Calculated properties

Within r2SCAN meta-GGA, a sheet of HfSeTe (+0.75% in-plane biaxial strain) is found to have a theoretical smallest valence-to-conduction band gap at the same k-point of 1.059 eV. ordered In0.75Al0.25P [No. 8] was studied in r2SCAN meta-GGA, where its volume equals 24.3 Å³/atom. Within MACE-MPA-0 (machine-learned potential), CoLa2O4 [No. 65] (remark: not the ground state) is found to have a volume of 13.8 Å³/atom. Experiment gives CoLa2O4 (Cmce) a volume of 13.50 Å³/atom (diffraction). ordered In0.5Ga0.5N [No. 156] (+1.5% uniaxial strain parallel to [1-100]) was studied in r2SCAN meta-GGA, where its electron band mass equals 0.08 m_e. Within SevenNet-0 (machine-learned potential), ordered Ba0.8Sr0.2O [No. 139] is found to have an isotropic shear modulus μ (Hill approximation) of 32.07 GPa, an E_VRH of 82.84 GPa, a single-crystal elastic constant C11 of 110.5 GPa, a single-crystal elastic constant C12 of 46.17 GPa, a single-crystal elastic constant C13 of 44.57 GPa and a single-crystal elastic constant C33 of 104.7 GPa. HfSn3O8 [Pmmm] (+1.5% shear strain between [100] and [001]) was studied in rev-vdW-DF2, where its theoretical smallest valence-to-conduction band gap at the same k-point equals 1.345 eV. Within PET-OMat-S (machine-learned potential), FePdRh2 [No. 99] is found to have a volume of 14.0 Å³/atom. Within r²SCAN+D3(BJ), MoReS8W2 [No. 156] (+4.5% shear deformation between [1-100] and [0001]) is found to have a theoretical E_gap of 0.00 eV. Within SevenNet-l3i5 (machine-learned potential), As2Ga3P [No. 44] (using the Ga3PSb2 cell parameters) is found to have a wavenumber of the lowest-lying optical phonon at the Brillouin zone centre (negative if imaginary) of 90.72 1/cm. Within DFT (PBE), CaFeOS [No. 63] is found to have a volume of 16.2 Å³/atom. As measured, CaFeOS (P63mc) has a volume of 17.29 Å³/atom (293 K, diffraction). Within HSE03, N8Si3Zr3 [No. 44] is found to have a theoretical E_gap of 1.87 eV. MgHg3Te4 [Pm] was studied in MACE-MPA-0 (machine-learned potential), where its formation energy from the elements equals -0.36 eV/atom. Ru2PtAgAl [I4mm] (on the lattice of Ru2PtCuAl) was studied in DFT (PBEsol), where its mean distance to the closest neighbouring atom equals 2.541 Å and its Ag-site bond length averaged over the 8 nearest neighbours equals 2.671 Å. A sheet of CeTe3 was studied in DFT (PBEsol) (remark: doubtful), where its work function equals 4.64 eV. Within PET-MAD-S 1.6 (machine-learned potential), BaCd2P2 [No. 164] is found to have a single-crystal elastic constant C44 of 27.42 GPa, a Poisson's ratio (Voigt–Reuss–Hill average) of 0.256, a vL (polycrystal) of 4.179 km/s, a S-wave velocity of the polycrystalline material of 2.394 km/s and a Debye temperature derived from elastic moduli of 268.2 K. Within LDA (VWN), Ga2AlAs3 [P3m1] is found to have a theoretical smallest valence-to-conduction band gap at the same k-point of 0.539 eV.